Computed values

Task: estimate the GGA-PBE result for Mg$_{10}$GeBi [C2] (at 4.5 GPa).
Answer: average volume per atom 21 Å^3/atom

Task: estimate the r2SCAN+D3(BJ) result for bismuth tellurobromide [Pnma].
Answer: average volume per atom 34 Å^3/atom

Task: estimate the r2SCAN+D3(BJ) result for an ultrathin sheet of arsenic trisulfide.
Answer: VBM depth below vacuum 5.8 eV

Q: What does r²SCAN give for GaCu$_2$Zn [P4/mmm] (same cell size and shape as NiCu$_2$Zn)?
A: The D(E) averaged from about 0.2 eV below to about 0.2 eV above E$_F$ is 0.231 states/eV per atom and the mean Fermi speed is 12.00 10⁵ m/s.

Q: What does PET-OMat-S (machine-learned potential) give for Zr$_2$Co$_2$BiSb [R3m]?
A: The ΔH$_f$ is -0.6 eV atom⁻¹.

Q: What does TPSS give for In3PAsSb [Imm2] (+0.75% biaxial strain in the (001) plane)?
A: The average volume per atom is 31 Å^3/atom.

Q: What does GGA-PBEsol give for Mo$_2$IrCo [P3m1] (+0.5% (0001) biaxial strain)?
A: The a-axis lattice constant is 2.723 angstrom, the unit cell dimension c is 8.694 angstrom, the ρ is 13.17 g/cm3, the mean nearest-neighbour distance is 2.589 angstrom, the shortest bond length from Ir to its first coordination sphere is 2.606 angstrom and the d$_{max}$ from Ir to its first coordination shell is 2.723 angstrom.

Task: estimate the GGA-PBEsol result for ThAu [Cmcm] (+1.5% equibiaxial strain in (001), other strain components zero).
Answer: D(E) averaged from about 0.2 eV below to about 0.2 eV above E$_F$ 1.098 states/eV per atom, mean Fermi speed 3.226 10⁵ m/s, energy relative to the unstrained structure 7.450 meV atom⁻¹ and mean in-plane stress σ$_∥$ (positive = tensile) 3.099 GPa

Q: What does DFT-LDA give for FeNiTe$_2$ [P$\bar{3}$m1] (-1.5% (10$\bar{1}$0) biaxial strain)?
A: The D(E) averaged from about 0.2 eV below to about 0.2 eV above E$_F$ is 0.954 states/eV per atom, the mean Fermi speed is 2.986 10⁵ m/s, the energy relative to the unstrained structure is 5.126 meV atom⁻¹ and the mean in-plane stress σ$_∥$ (positive = tensile) is -3.414 GPa.

Task: estimate the r²SCAN result for LaPd$_2$Ge$_2$ [I4/mmm].
Answer: D(E) averaged from about 0.2 eV below to about 0.2 eV above E$_F$ 0.507 states/eV per atom

Q: What does r²SCAN give for KLaTi$_2$O$_6$ [P4/mmm] (remark: doubtful)?
A: The harmonic mean of the directional hole effective masses is 1.355 m₀.

Task: estimate the MACE-MPA-0 (machine-learned potential) result for MgZn$_4$S$_4$Se [R3m] (uniaxial [0001] strain of +4.5%).
Answer: energy relative to the unstrained structure 13.47 meV atom⁻¹ and σ (uniaxial, tension positive) 4.470 GPa

Q: What does HSE give for InAlPSb [R3m] (-1% (0001) biaxial strain)?
A: The calculated direct gap E$_g$,dir is 0.755 eV.

Q: What does GFN1-xTB (tight binding) give for 2H-SiGe?
A: The average volume per atom is 23 Å^3/atom.

Task: estimate the GFN1-xTB (tight binding) result for B$_6$N$_5$P [P$\bar{6}$2m].
Answer: min. optical phonon freq. at Γ (imag. as negative) -231.0 cm-1

Task: estimate the PET-OMAD-S (machine-learned potential) result for Hf$_2$VCN$_2$ [P3m1].
Answer: arithmetic mean of the Voigt and Reuss shear moduli 157.6 GPa, VRH Young's modulus 390.6 GPa, elastic stiffness c11 447.6 GPa, elastic stiffness c12 138.6 GPa, elastic stiffness c13 164.8 GPa and elastic stiffness c33 412.9 GPa

Task: estimate the r²SCAN result for CsCl-type rubidium iodide [Pm$\bar{3}$m] (+1% (001) biaxial strain) (remark: without LO-TO splitting).
Answer: top zone-centre optical mode 61 cm-1
In experiments on RbI (Fm-3m), the highest zone-centre phonon is 76 cm⁻¹ (film, far-infrared transmission).

Q: What does GGA-PBEsol give for GeTiO$_3$ [Amm2]?
A: The calculated direct gap E$_g$,dir is 2.304 eV.

Task: estimate the GGA-PBE result for InGaAlAs$_3$ [P3m1] (same cell size and shape as InGaAlSb$_3$).
Answer: elastic stiffness c44 21.68 GPa, Poisson's ratio (Hill) -0.003, speed of sound (longitudinal, polycrystalline) 3.462 km/s, S-wave velocity of the polycrystalline material 2.452 km/s and elastic Debye temperature θ$_D$ 248.6 K

Task: estimate the r²SCAN result for Co$_3$NiSi$_8$ [I4/mmm] (uniaxial [110] strain of +1.5%).
Answer: calculated electronic band gap 0.0 eV

Q: What does SevenNet-l3i5 (machine-learned potential) give for In$_2$CO [P$\bar{6}$m2]?
A: The average volume per atom is 16 Å^3/atom.

Q: What does GGA-PBE give for RhAuBi$_4$ [I422]?
A: The min. optical phonon freq. at Γ (imag. as negative) is 24.97 cm-1.

Task: estimate the DFT-LDA result for CoPt [P63/mmc] (spins ferromagnetic) (remark: doubtful: it includes the strain energy of another functional's geometry).
Answer: ΔH$_f$ 0.0 eV atom⁻¹
Measurements on CoPt (P4/mmm) find a formation enthalpy of -25 kJ/mol (thermochemical compilation).

Task: estimate the GGA-PBEsol result for Hg$_5$S$_3$SeTe [R3m] (-4.5% (0001) biaxial strain).
Answer: strain perpendicular to the (0001) plane 4.301 %

Task: estimate the GGA-PBEsol result for Mg3ZnSe4 [Pm-3m].
Answer: min. optical phonon freq. at Γ (imag. as negative) 54.36 cm-1

Q: What does GGA-PBE give for trigonal YGaAl2N4 [P3m1] (lattice fixed to that of InGaAl2N4)?
A: The low-frequency dielectric constant is 11.

Task: estimate the PBE+U result for CdMn$_2$SiO$_5$ [P4/nmm].
Answer: average volume per atom 12 Å^3/atom

Task: estimate the optB88-vdW result for InGaSe2 [R3m] (remark: doubtful: the gap is so narrow that the bands may be crossed or inverted).
Answer: calculated direct gap E$_g$,dir 0.106 eV

Task: estimate the GGA-PBEsol result for NbCo2Al [P4/mmm].
Answer: min. optical phonon freq. at Γ (imag. as negative) 168.5 cm-1

Q: What does PBE+D3(BJ) give for indium monotelluride [C2/m] (+1.5% (001) biaxial strain)?
A: The average volume per atom is 31 Å^3/atom.
When unstrained InTe (Fm-3m) is measured, the volume is 29.22 Å³/atom (diffraction).

Task: estimate the mBJ result for BST50 [Amm2].
Answer: CBM effective mass 0.90 m₀

Task: estimate the GGA-PBEsol result for RuCo$_2$NiSi$_8$ [P4/mmm] (at 4 GPa).
Answer: a-axis lattice constant 5.319 angstrom, unit cell dimension c 5.475 angstrom, ρ 5.386 g/cm3, mean nearest-neighbour distance 2.302 angstrom, shortest bond length from Co to its first coordination sphere 2.290 angstrom and d$_{max}$ from Co to its first coordination shell 2.290 angstrom